WMoS4 [P-6m2, no. 187] by PBE+D3(BJ) => formation energy -0.98 eV per atom
Zr3V9Ge10 [Cm] by DFT-PBE => lattice constant a 18.44 Å, lattice constant b 5.125 Å, lattice constant c 7.856 Å, β of the conventional cell 115.1 °
InVC2 [P3m1, no. 156], -2% [0001] uniaxial strain by DFT-r2SCAN (remark: doubtful) => density of states within about 0.2 eV of the Fermi level 0.260 states/eV per atom
Cs2LiSbI6 [Fm-3m, no. 225], +0.75% (001) biaxial strain by SevenNet-0 (machine-learned potential) => energy relative to the unstrained cell 0.285 meV/atom, mean in-plane stress, positive in tension 0.133 GPa
WMoSe4, sheet by DFT-PBE (remark: without LO-TO splitting) => highest zone-center phonon 333 cm⁻¹
stishovite (SiO2) [P42/mnm], +4.5% uniaxial strain along [110] by DFT-PBEsol => lattice constant a 4.298 Å, lattice constant c 2.653 Å, density 4.074 g/cm³, mean distance to the nearest neighbour 1.763 Å, shortest distance from Si to its first shell of neighbours 1.752 Å, longest distance from Si to its first shell of neighbours 1.919 Å; vs measured: unstrained SiO2 (P42/mnm): a = 4.177, c = 2.666 Å (diffraction); unstrained SiO2 (stishovite, P42/mnm): density 4.287 g/cm³ (X-ray density)
CrSe [P63/mmc, no. 194] by DFT-PBEsol (remark: not the ground state) => volume 16.9 Å³ per atom; vs measured: volume 17.69 Å³/atom (diffraction)
berthierite (FeSb2S4) [Pnma], +1.2% biaxial strain in the (001) plane by DFT-PBEsol => energy relative to the unstrained cell 2.087 meV/atom, mean in-plane stress, positive in tension 1.402 GPa
Rb3Au3Sb2 [R-3m, no. 166], -2.25% [0001] uniaxial strain by DFT-PBE => electron effective mass 0.40 electron masses
δ-NbN by DFT (LDA) => density of states within about 0.2 eV of the Fermi level 0.449 states/eV per atom, mean Fermi velocity 8.740 10⁵ m/s, energy relative to the WC type structure 192.7 meV/atom
Ni4Al3In [Im-3m, no. 229] by PET-OMat-S (machine-learned potential) => lowest optical phonon at the zone centre (negative if imaginary) 83.77 cm⁻¹
TiSiO4 [Cmmm, no. 65] by SevenNet-0 (machine-learned potential) (remark: without LO-TO splitting) => highest zone-center phonon 843 cm⁻¹